Mn2Zn2N in Cmmm, no. 65; PET-OMat-S (machine-learned potential) (remark: doubtful: it relaxed to a cell whose proportions differ from the given one's by over 8%); shear modulus (Hill average) 38.23 GPa; Young's modulus (Hill average) 100.6 GPa; highest zone-centre vibration of the computed cell 602.4 cm⁻¹; Poisson's ratio (Hill average) 0.316; longitudinal speed of sound in a polycrystal 4.661 km/s; transverse speed of sound in a polycrystal 2.417 km/s
VWN2 in C2/c, no. 15; PET-OMat-S (machine-learned potential); shear modulus (Hill average) 233.7 GPa; Young's modulus (Hill average) 572.3 GPa; Poisson's ratio (Hill average) 0.224; longitudinal speed of sound in a polycrystal 7.577 km/s; transverse speed of sound in a polycrystal 4.518 km/s; elastic Debye temperature 702.4 K
Al2CuCo in P-6m2, no. 187; EAM (force field) (remark: doubtful: it relaxed to a cell whose proportions differ from the given one's by over 8%); shear modulus (Hill average) 25.64 GPa; Young's modulus (Hill average) 69.33 GPa; elastic constant C11 135.2 GPa; elastic constant C12 77.39 GPa; elastic constant C13 48.59 GPa; elastic constant C33 101.6 GPa
cubic lead hafnate, optimized from Pm-3m input geometry; SevenNet-l3i5 (machine-learned potential); shear modulus (Hill average) 82.20 GPa; Young's modulus (Hill average) 211.6 GPa; elastic constant C11 314.2 GPa; elastic constant C12 91.15 GPa; elastic constant C44 66.91 GPa; Poisson's ratio (Hill average) 0.287
YInB2N4 in R3m; PET-OMAD-S+D3(BJ) (machine-learned potential); shear modulus (Hill average) 57.88 GPa; Young's modulus (Hill average) 142.8 GPa; elastic constant C11 311.9 GPa; elastic constant C12 80.68 GPa; elastic constant C13 21.79 GPa; elastic constant C33 90.79 GPa
Ba2SnTiO6 in Fm-3m, at 3 GPa; r²SCAN+SOC; shear modulus (Hill average) 113.3 GPa; Young's modulus (Hill average) 281.7 GPa; elastic constant C11 322.7 GPa; elastic constant C12 112.7 GPa; elastic constant C44 119.2 GPa
Zn2SSe in P-4m2, no. 115; PET-OMat-S (machine-learned potential); shear modulus (Hill average) 30.70 GPa; Young's modulus (Hill average) 78.98 GPa; energy relative to the Cm structure 1.80 meV/atom
Zn2HfSiO6 in R3; MACE-MPA-0 (machine-learned potential); shear modulus (Hill average) 28.57 GPa; Young's modulus (Hill average) 79.76 GPa; elastic constant C11 279.3 GPa; elastic constant C12 121.9 GPa; elastic constant C13 51.87 GPa; elastic constant C33 186.8 GPa
ReO3-type scandium fluoride; DFT-PBEsol; shear modulus (Hill average) 42.62 GPa; Young's modulus (Hill average) 111.6 GPa; elastic constant C11 255.1 GPa; elastic constant C12 18.89 GPa; elastic constant C44 17.98 GPa
In4P3Sb in P3m1, no. 156; DFT-PBE; shear modulus (Hill average) 24.22 GPa; Young's modulus (Hill average) 62.75 GPa; elastic constant C11 84.01 GPa; elastic constant C12 39.67 GPa; elastic constant C13 27.30 GPa; elastic constant C33 104.0 GPa
Al7PAs6 in R3, no. 146; PET-MAD-S 1.6 (machine-learned potential); shear modulus (Hill average) 40.76 GPa; Young's modulus (Hill average) 102.3 GPa; elastic constant C11 132.0 GPa; elastic constant C12 42.67 GPa; elastic constant C13 34.07 GPa; elastic constant C33 140.4 GPa
W2Ta3C5 in I4/mmm, no. 139; PET-OMAD-S (machine-learned potential); shear modulus (Hill average) 148.2 GPa; Young's modulus (Hill average) 386.2 GPa; elastic constant C11 526.6 GPa; elastic constant C12 298.9 GPa; elastic constant C13 173.6 GPa; elastic constant C33 597.2 GPa
AlInO3 in Cm, no. 8; MACE-MPA-0 (machine-learned potential); shear modulus (Hill average) 39.10 GPa; Young's modulus (Hill average) 102.3 GPa; Poisson's ratio (Hill average) 0.308; longitudinal speed of sound in a polycrystal 5.133 km/s; transverse speed of sound in a polycrystal 2.705 km/s; elastic Debye temperature 395.6 K
CuAu-ordered Ga2AsSb; DFT (LDA) (remark: doubtful); shear modulus (Hill average) 35.84 GPa; Young's modulus (Hill average) 90.35 GPa; elastic constant C11 114.9 GPa; elastic constant C12 29.31 GPa; elastic constant C13 44.65 GPa; elastic constant C33 99.16 GPa
rock salt chromium nitride in Fm-3m, no. 225; AM05 (remark: not the ground state; doubtful); shear modulus (Hill average) 110.3 GPa; Young's modulus (Hill average) 289.9 GPa; elastic constant C11 525.3 GPa; elastic constant C12 127.5 GPa; elastic constant C44 72.66 GPa; Poisson's ratio (Hill average) 0.314 [experiment: Young's modulus = 400 GPa (B1-NaCl); CrN (Fm-3m): C11 = 540 GPa (film, X-ray diffraction strain analysis of a polycrystalline coating), Poisson's ratio = 0.22 (film)]
Mg6TeS2Se3 in C2, no. 5; PET-OMAD-S (machine-learned potential); shear modulus (Hill average) 14.28 GPa; Young's modulus (Hill average) 38.82 GPa; Poisson's ratio (Hill average) 0.360; longitudinal speed of sound in a polycrystal 4.607 km/s; transverse speed of sound in a polycrystal 2.157 km/s; elastic Debye temperature 244.3 K
Pb4SSe2Te in R3m, no. 160; PET-OMat-S (machine-learned potential); shear modulus (Hill average) 21.90 GPa; Young's modulus (Hill average) 56.12 GPa; elastic constant C11 70.75 GPa; elastic constant C12 24.47 GPa; elastic constant C13 34.08 GPa; elastic constant C33 58.82 GPa
L12 Pt3Pd; EAM (force field); shear modulus (Hill average) 64.11 GPa; Young's modulus (Hill average) 178.9 GPa; elastic constant C11 343.1 GPa; elastic constant C12 254.1 GPa; elastic constant C44 81.92 GPa; Poisson's ratio (Hill average) 0.395
diamond (carbon); DFT (LDA); shear modulus (Hill average) 539.4 GPa; Young's modulus (Hill average) 1167 GPa; energy relative to the P63/mmc structure -11.60 meV/atom; Poisson's ratio (Hill average) 0.082; Vickers hardness (empirical estimate) 81.45 GPa [experiment: shear modulus = 534 GPa (diamond, natural diamond), Young's modulus = 1000 GPa (diamond, type IIa), Poisson's ratio = 0.07 (diamond, CVD), Vickers hardness = 10000 kgf/mm² (diamond, natural)]
GeSi5 in P3m1, no. 156; PET-OMAD-S (machine-learned potential); shear modulus (Hill average) 48.84 GPa; Young's modulus (Hill average) 122.7 GPa; elastic constant C11 156.5 GPa; elastic constant C12 52.11 GPa; elastic constant C13 43.48 GPa; elastic constant C33 165.1 GPa
MgCaNH in C2, no. 5; PET-OMat-S (machine-learned potential); shear modulus (Hill average) 50.75 GPa; Young's modulus (Hill average) 122.2 GPa; highest zone-centre vibration of the computed cell 1022 cm⁻¹; energy relative to the I-4m2 order -75.69 meV/atom; Poisson's ratio (Hill average) 0.204; longitudinal speed of sound in a polycrystal 7.443 km/s
ZnCdS2 in P-4m2, no. 115, with the lattice vectors of CdZnSe2; Stillinger-Weber (force field); shear modulus (Hill average) 36.22 GPa; Young's modulus (Hill average) 88.32 GPa; elastic constant C11 106.9 GPa; elastic constant C12 20.17 GPa; elastic constant C13 32.43 GPa; elastic constant C33 88.47 GPa
NbAl2SrO6 in P4/mmm, no. 123; MACE-MPA-0 (machine-learned potential); shear modulus (Hill average) 123.8 GPa; Young's modulus (Hill average) 304.1 GPa; elastic constant C11 336.6 GPa; elastic constant C12 122.5 GPa; elastic constant C13 105.3 GPa; elastic constant C33 336.4 GPa
Nb2BiKO6 in Fm-3m, no. 225; MACE-MPA-0 (machine-learned potential); shear modulus (Hill average) 63.70 GPa; Young's modulus (Hill average) 168.3 GPa; elastic constant C11 273.0 GPa; elastic constant C12 98.44 GPa; elastic constant C44 51.48 GPa; Poisson's ratio (Hill average) 0.321